{"compound": "WPd5Cu4", "space_group": "P4/mmm", "system": "(110) surface, 3.9 Å film", "method": "DFT-PBEsol", "surface energy γ [J m-2]": 2.04}
{"compound": "NiCuZnAl", "space_group": "F-43m", "system": "(110) surface, 6.1 Å film", "method": "DFT-PBEsol", "surface energy γ [J m-2]": 1.58}
{"compound": "scandium zirconium nitride (Sc2Zr2N3)", "system": "(001) slab, about 11 Å thick, orientation given in the ordered crystal's axes, with hafnium in place of the outermost zirconium", "method": "DFT-r2SCAN", "density of states within about 0.2 eV of the Fermi energy [states/eV per atom]": 0.482}
{"compound": "cesium rhenium oxide (Cs3ReO4)", "space_group": "I-42m", "method": "DFT-PBEsol", "lowest zone-centre optic mode frequency (negative when imaginary) [1/cm]": 46.29, "average high-frequency dielectric constant": 3.608, "direction-averaged n(0)": 1.900}
{"compound": "MnNi3", "space_group": "P63/mmc", "system": "Co substituting for Mn, 1 in 6", "method": "DFT-r2SCAN", "lattice parameter a [Å]": 5.015, "c [Å]": 4.079, "average distance from the impurity site to the 12 nearest atoms [Å]": 2.485, "relative change in volume per atom [%]": -1.302}
{"compound": "Ge1 O3 Zn1(100) surface", "space_group": "Pnma", "system": "slab thickness = 10.1 Å", "method": "r²SCAN+SOC", "electron affinity (EA) [eV]": 4.65}
{"compound": "Al1 Ga4 N3 P2", "space_group": "C2", "method": "PET-OMat-S (machine-learned potential)", "bulk modulus K [GPa]": 117}
{"compound": "Ir-Co compound Ir8Co", "space_group": "I4/mmm", "system": "(100)-oriented surface, slab thickness = 12.1 Å", "method": "DFT-r2SCAN", "density of states within about 0.2 eV of the Fermi energy [states/eV per atom]": 1.144, "electron spin polarization in an energy window around EF [%]": -0.28, "maximum site-projected spin moment [μ_B]": 2.025}
{"compound": "gamma-TiAl", "system": "cobalt substitutional on aluminum (Co_Al), sublattice concentration 1/16", "method": "DFT-r2SCAN", "remark": "doubtful: the cells may be in different spin or electronic states, so their differences needn't come from the stated change", "ΔE_sub [eV]": 0.46}
{"compound": "titanium ruthenium nickel germanide (Ti2RuNiGe2)", "space_group": "Pmn21", "system": "(100)-oriented surface, slab thickness = 3.8 Å", "method": "HSE03", "workfunction [eV]": 4.58}
{"compound": "B5N2P2As", "space_group": "I-4m2", "system": "Se substituting for P, 10% Se", "method": "DFT-HSE06", "calculated largest spacing between adjacent energy levels near the Fermi level [eV]": 0.743, "calculated energy of the lowest unoccupied state relative to the highest occupied state [eV]": 0.000}
{"compound": "iron boride (FeB)", "space_group": "I41/amd", "method": "DFT-r2SCAN", "volume per atom [Å3/atom]": 8.2, "lab value": "FeB (Pnma): volume = 8.23 Å³/atom (300 K, diffraction)"}